Within PBEsol, tetragonal ordered Ge₀.₅Si₂.₅N₄ (#82) (+1.5% (100) biaxial strain) is found to have a cell volume per atom of 10.0 Å3/atom.
Within HSE03, trigonal magnesium tin nitride (#156) (-3% (0001) biaxial strain, out-of-plane dimension fixed) is found to have a calculated smallest valence-to-conduction band gap at the same k-point of 0.717 eV. Experimentally, unstrained MgSnN2 (alloy, Fm-3m) has a band gap of 2.3 eV.